Calculated properties

Q: What does GGA-PBEsol give for ordered Cs₀.₅Rb₀.₅H (P4/mmm)?
A: The highest Γ-point phonon frequency of the simulation cell is 569.6 cm-1 and the alloy formation enthalpy from the Fm-3m parent compounds RbH and CsH is 11.35 meV/atom.

Task: estimate the GGA-PBE result for the (11-20) ordered InP₀.₈As₀.₂ surface (R3m) (film 6.4 angstroms in thickness).
Answer: electron affinity χ 4.5 eV

Q: What does r²SCAN give for the (11-20) surface of WC-type NbN (P-6m2) (13.3 Å film)?
A: The specific surface energy is 3.2 J/m2.

Q: What does HSE06@PBE give for rock-salt NaF (Fm-3m)?
A: The calculated largest energy gap near the Fermi level is 8.447 eV and the calculated gap between the highest occupied and lowest unoccupied levels is 8.447 eV.
When it is measured, the band gap is 11.6 eV (NaCl structure).

Q: What does PBE+D3(BJ) give for 2H-CdI₂?
A: The calculated direct gap E_g,dir is 2.559 eV.
In experiments on CdI2 (P63mc), the smallest direct gap is 3.8 eV (at an unstated temperature, by optical reflectivity, on a single crystal).

Task: estimate the GGA-PBEsol result for the (100) HfWNi₄ surface (C2/m) (film 11.7 angstroms in thickness).
Answer: specific surface energy 2.6 J/m2

Task: estimate the PBE+U result for β′-MoO₃.
Answer: calculated largest energy gap near the Fermi level 1.266 eV and calculated gap between the highest occupied and lowest unoccupied levels 1.266 eV
When MoO3 (α) is measured, the band gap is 3.0 eV (approximate, reported values vary from 2.7 to 3.2 eV).

Task: estimate the r²SCAN result for A15 Mo3Si (Pm-3n).
Answer: density of electronic states g(E) within roughly 0.4 eV on either side of the Fermi level 0.442 states/eV per atom